First-principles data

Crystal  Space group  Case  Theory  Remark  Result  experiment
In5GaSe3S3  #8  2D sheet, 2 ML  HSE06+D3  -  mean distance to the nearest neighbour 2.519 Å; height between the outermost atoms 13.87 Å; mean spacing of the layers 8.461 Å  -
Fe5Pt2Pd2Ni  #99  -  SevenNet-0 (machine-learned potential)  -  shear modulus (Hill average) 55.41 GPa; Young's modulus (Hill average) 148.7 GPa; elastic constant C11 239.0 GPa; elastic constant C12 66.05 GPa; elastic constant C13 147.2 GPa; elastic constant C33 252.2 GPa  -
In5Se  #8  (010) face, 3.8 Å slab  SOGGA  doubtful: the cells may differ in a second way, such as a distortion that only some of them made, so their differences needn't come from the stated change  work function 4.16 eV  -
BeCd2ZnS4  #160  (11-20) face, 5.8 Å slab  HSE06  -  ionization energy 6.64 eV  -
zirconium(IV) selenide  #166  2D sheet, 4 ML  N12-SX  -  calculated smallest direct gap 1.965 eV  bulk ZrSe2 (P-3m1): smallest direct gap 1.61 eV
NbV6Mo2  #12  (100) face, 9.1 Å slab  LDA  -  work function 4.25 eV  -
Sc5MoN6  #12  P on the N site (P_N) (site 2 of 2), on 1 of 18 sublattice sites  r2SCAN+D3(BJ)-ATM  -  density of states within about 0.4 eV of the Fermi level 0.374 states/eV per atom  -
ordered Si0.5Ge0.1Sn0.4  #5  -  r2SCAN  -  lattice constant a 5.910 Å; lattice constant b 29.73 Å; lattice constant c 4.176 Å  -
LaRhPdSi2  #119  -  HSE06  -  density of states within about 0.4 eV of the Fermi level 0.559 states/eV per atom  -
IrSnS4  #10  2D sheet, layer count 1  r2SCAN-L  -  density of states within about 0.2 eV of the Fermi level 0.937 states/eV per atom  -
BeAg2SnTe3S  #1  -  r2SCAN  -  volume 27.8 Å³/atom  -
Mo2S2SeTe  Cm  sheet, 1 layer  HSEsol  doubtful  electron affinity 4.20 eV  -
CsCl-type ScCo  -  Ti on the Sc site (Ti_Sc), on 1 of 16 sublattice sites  B1WC  doubtful: the moment doesn't fit the electron count, so bands are partly filled on this k-mesh  calculated gap between filled and empty levels 0.000 eV; net spin moment of the cell 2.5 μB; largest spin moment on one atom 1.142 μB  -
Br4NbORb  #5  potassium substitutional on rubidium, 1 in every 4 substituted  r2SCAN+rVV10  -  substitution energy 0.08 eV  -
AuCu5Zn2  #55  Pt on the Au site (Pt_Au), on 1 of 4 sublattice sites  r2SCAN+rVV10  -  substitution energy -0.78 eV  -
CuIrS2  #11  -  TASK  -  mean electron effective mass 0.38 m_e  -